Computed values

According to PET-OMat-S (machine-learned potential), Hf2MoCN2 (space group Imm2) has a bulk modulus B_0 of 257 GPa.

At the DFT-PBE level, TiTaSi2 (space group R-3m) shows a bulk modulus B_0 of 135 GPa.

According to DFT-PBEsol, Ag2GaAlO4 (space group P-3m1) has a bulk modulus B_0 of 163 GPa.

At the MACE-MPA-0 (machine-learned potential) level, Al2CS (space group R3m) shows a bulk modulus B_0 of 100 GPa.

At the DFT-r2SCAN level, bcc W shows a bulk modulus B_0 of 332 GPa. In experiments on it, the bulk modulus is 300 GPa (single crystal, from single-crystal elastic constants).

According to PET-OMat-S (machine-learned potential), SnZn2SeTe2 (space group P-3m1, #164) has a bulk modulus B_0 of 51 GPa.

According to PET-MAD-S 1.6 (machine-learned potential), CdBi2 (space group I4122) has a bulk modulus B_0 of 27 GPa.

At the rSCAN level, B1 BaO shows a bulk modulus B_0 of 76 GPa. In experiments on it, the bulk modulus is 66.2 GPa (6-coordinated).

At the PET-OMat-S (machine-learned potential) level, B2 NiTi (space group Pm-3m, #221) shows a bulk modulus B_0 of 154 GPa. Measurements on it find a bulk modulus of 140 GPa (B2).

At the PET-OMat-S (machine-learned potential) level, ZrSi5N8 (space group I-4, #82) shows a bulk modulus B_0 of 218 GPa.

At the PET-OMat-S (machine-learned potential) level, AlNi2Cu2 (space group R-3m, #166) shows a bulk modulus B_0 of 149 GPa.

According to SevenNet-0 (machine-learned potential), fcc Pd has a bulk modulus B_0 of 164 GPa. Experimentally, it has a bulk modulus of 180.8 GPa (300 K).

According to DFT-PBEsol, HfNb3N4 (space group Pm-3m, #221) has a bulk modulus B_0 of 320 GPa.

At the MACE-MPA-0 (machine-learned potential) level, ScSr2NbO6 (space group P4/mmm, #123) shows a bulk modulus B_0 of 147 GPa.

According to TPSS, Au (space group Fm-3m, #225) has a bulk modulus B_0 of 165 GPa. Experiment gives it a bulk modulus of 167 GPa (fcc, ultrasonic).

According to DFT-PBEsol, Ba2ZrRuO6 (space group Fm-3m, #225) (same cell size and shape as Ba2TiRuO6) has a bulk modulus B_0 of 246 GPa.

According to r2SCAN+rVV10, PdSe2 (space group Pa-3) (started as pyrite) has a bulk modulus B_0 of 98 GPa.

At the PET-MAD-S 1.6 (machine-learned potential) level, GaInSb2 (space group Cm) shows a bulk modulus B_0 of 47 GPa.

At the DFT-PBE level, ScAlN2 (space group P4/mmm) shows a bulk modulus B_0 of 214 GPa.

According to PET-OMat-S (machine-learned potential), ZrVTi2Si4 (space group Cmmm, #65) has a bulk modulus B_0 of 128 GPa.

At the SevenNet-l3i5 (machine-learned potential) level, CaMgGe (space group F-43m, #216) shows a bulk modulus B_0 of 48 GPa.

At the MACE-MPA-0 (machine-learned potential) level, TiFe3N (space group Pm-3m, #221) shows a bulk modulus B_0 of 207 GPa.

At the DFT-PBEsol level, PbSnTe2 (space group Pmm2, #25) shows a bulk modulus B_0 of 43 GPa.

At the PET-OMat-S (machine-learned potential) level, CdCu3O4 (space group P3m1) shows a bulk modulus B_0 of 116 GPa.

According to DFT-PBEsol, AlB2-type TaB2 (space group P6/mmm, #191) has a bulk modulus B_0 of 319 GPa. As measured, TaB2 (P6/mmm) has a bulk modulus of 336.3 GPa (AlB2-type hexagonal, powder, equation of state from high-pressure X-ray diffraction).

At the DFT-PBEsol level, Ni7Au (space group Fm-3m, #225) (same cell size and shape as CuNi7) shows a bulk modulus B_0 of 310 GPa.

At the PET-OMat-S (machine-learned potential) level, YS (space group Fm-3m, #225) (same cell size and shape as ScS) shows a bulk modulus B_0 of 186 GPa. Measurements on unstrained YS (Fm-3m) find a bulk modulus of 93 GPa.

At the DFT-r2SCAN level, ordered Ge0.25Si0.75O2 (space group C2/m, #12) shows a bulk modulus B_0 of 296 GPa.

According to MACE-MPA-0 (machine-learned potential), ScBa2BiO6 (space group P4/mmm, #123) has a bulk modulus B_0 of 107 GPa.

At the MACE-MPA-0 (machine-learned potential) level, Ni2SiAs (space group Pmn21) shows a bulk modulus B_0 of 150 GPa.

According to PET-MAD-S 1.6 (machine-learned potential), simple cubic Bi has a bulk modulus B_0 of 47 GPa. As measured, Bi (R-3m) has a bulk modulus of 31.5 GPa (298 K, isothermal).

At the PET-MAD-S 1.6 (machine-learned potential) level, simple cubic Ge (space group Pm-3m) shows a bulk modulus B_0 of 71 GPa. As measured, Ge (Fd-3m) has a bulk modulus of 77 GPa (experimental reference value).